Simulation summary

Formula & Space group & System & Functional & Remark & Result & measured \\
\hline
Nb₄InGeN₂ & P6̄m2, hexagonal & - & HSE & - & DOS near EF (about ±0.2 eV) 0.382 states/eV per atom & - \\
SnPt₃S₈ & C2/m, monoclinic & - & rVV10 & without LO-TO splitting & highest-frequency Γ mode without LO–TO splitting 327 1/cm & - \\
BaPtSeO₆ & P312, trigonal & in the unit cell of BaPtTeO₆ & r²SCAN & without LO-TO splitting & highest-frequency Γ mode without LO–TO splitting 671 1/cm & - \\
In3PAs2 & Imm2 & - & PET-MAD-S 1.6 (machine-learned potential) & without LO-TO splitting & highest-frequency Γ mode without LO–TO splitting 304 1/cm & - \\
Ti₆AuAs₂ & P6̄2m, hexagonal & - & r²SCAN & - & ΔEf -0.70 eV atom⁻¹ & - \\
CaIr2BP & I4mm & - & MS-B86bl & - & ΔEf -0.64 eV atom⁻¹ & - \\
oP10-chromium tetraboride & - & - & GGA-PBEsol & - & mean atomic volume 7.2 A^3/atom & CrB4 (Immm): volume = 7.45 Å³/atom (diffraction) \\
GeSi2C3 & Cm & -1% biaxial strain in the (001) plane & PET-OMat-S (machine-learned potential) & - & ΔE vs. the undeformed cell 2.861 meV atom⁻¹; ⟨σ∥⟩ (tension positive) -4.194 GPa & - \\
CaGa₄P₄S & R3m, rhombohedral & - & r²SCAN+D3(BJ)-ATM & - & calculated Eg (direct) 1.312 eV & - \\
GeSb₄STe₆ & P3̄m1, trigonal & - & r²SCAN & doubtful: it includes the strain energy of another functional's geometry & ΔEf -0.13 eV atom⁻¹ & - \\
Cd₃Zn₂Se₂Te₃ & Imm2, orthorhombic & ε_biax = +2% in the (010) plane, all other strains zero & r²SCAN & without LO-TO splitting & highest-frequency Γ mode without LO–TO splitting 189 1/cm & - \\
CdSnGeO₄ & Pmc2₁, orthorhombic & - & r²SCAN+rVV10 & - & mean atomic volume 12.9 A^3/atom & - \\
Zr3TiSe2Te6 & P2/m & - & rVV10 & - & bulk modulus B 30 GPa & - \\
ScCoNi₂B₂ & Cccm, orthorhombic & - & LDA & doubtful: it includes the strain energy of another functional's geometry & enthalpy of mixing ΔH_mix from the P6/mmm end members ScCo₃B₂ and ScNi₃B₂ -19.14 meV atom⁻¹ & - \\
GaAl₃As₃Sb & Cm, monoclinic & (100) plane strained biaxially by -1% & HSE & - & calculated Eg (direct) 1.607 eV; ΔE vs. the undeformed cell 2.446 meV atom⁻¹; ⟨σ∥⟩ (tension positive) -1.631 GPa & - \\
MnNi₂ & C2/m, monoclinic & - & GGA-PBEsol & not the ground state & bulk modulus B 175 GPa & - \\
In2Al3As4Sb & R3m & - & GGA-PBEsol & without LO-TO splitting & highest-frequency Γ mode without LO–TO splitting 369 1/cm & - \\
Pb4Se3S & Pm-3m & - & GGA-PBEsol & - & shear sound speed (polycrystalline) 1.914 km/s; Debye temperature ΘD from the average sound velocity 209.2 K & - \\
YAu₂Cd & Fm3̄m, cubic & - & r²SCAN & - & ΔEf -0.74 eV atom⁻¹ & - \\
V₄AuC₂S & P6̄m2, hexagonal & - & GGA-PBEsol & - & lowest Γ-point phonon frequency excluding acoustic modes (imaginary reported as negative) 79.20 1/cm; ab-plane electron-phonon resistivity at room temperature 34.54 micro-ohm cm; phonon resistivity ρph parallel to c at room temperature 61.92 micro-ohm cm; λe-ph 0.514; electronic mean free path ℓ at room temperature 3.340 nm & - \\
BaCaAg₂As₂ & P3̄m1, trigonal & (112̄0) plane strained biaxially by +1% & BEEF-vdW & without LO-TO splitting & highest-frequency Γ mode without LO–TO splitting 176 1/cm & - \\
C & Fd-3m & - & HSEsol & - & calculated Eg (direct) 6.960 eV & smallest direct gap = 7.3 eV (ultraviolet reflectance with Kramers-Kronig analysis) \\
InAl₃P₃As & Pmm2, orthorhombic & - & TM & - & calculated Eg (direct) 1.519 eV & - \\
Mg₂Sc₂N₂SO & I4/mmm, tetragonal & - & GGA-PBEsol & - & hole eff. mass (directional harmonic avg.) 0.316 m₀; shear modulus (VRH average) 107.0 GPa; VRH Young's modulus 260.1 GPa; frequency of the highest optical mode at Γ in the computed cell 572.9 1/cm; Voigt-Reuss-Hill Poisson ratio ν_VRH 0.215; aggregate compressional wave velocity VP 8.992 km/s & - \\
Sr₃Ca₃SnS₈ & R3̄m, rhombohedral & - & DD-r²SCANH+SOC & - & calculated Eg (direct) 2.775 eV & - \\
CeCoSiGe₂ & I4mm, tetragonal & - & HSE & - & mean atomic volume 16.8 A^3/atom & - \\
BaAgF₆ & R3̄m, rhombohedral & - & SOGGA & - & mean atomic volume 14.4 A^3/atom & - \\
Na₇BiO₆ & R3, rhombohedral & - & r²SCAN & - & ΔEf -1.43 eV atom⁻¹ & - \\
Ga₂AsSb & P3m1, trigonal & - & HSE & - & calculated bandgap energy 0.20 eV & GaAs0.5Sb0.5 (alloy, F-43m): band gap = 0.81 eV \\
LaScTa₂O₈ & C2, monoclinic & (100) plane strained biaxially by -1% & optB88-vdW & - & calculated Eg (direct) 3.777 eV & - \\
Y₂ScInN₄ & Pmmm, orthorhombic & - & GGA-PBEsol & - & bulk modulus B 177 GPa & - \\
Nb₄Au₃ & P6/mmm, hexagonal & - & r²SCAN & - & lowest Γ-point phonon frequency excluding acoustic modes (imaginary reported as negative) 22.00 1/cm & - \\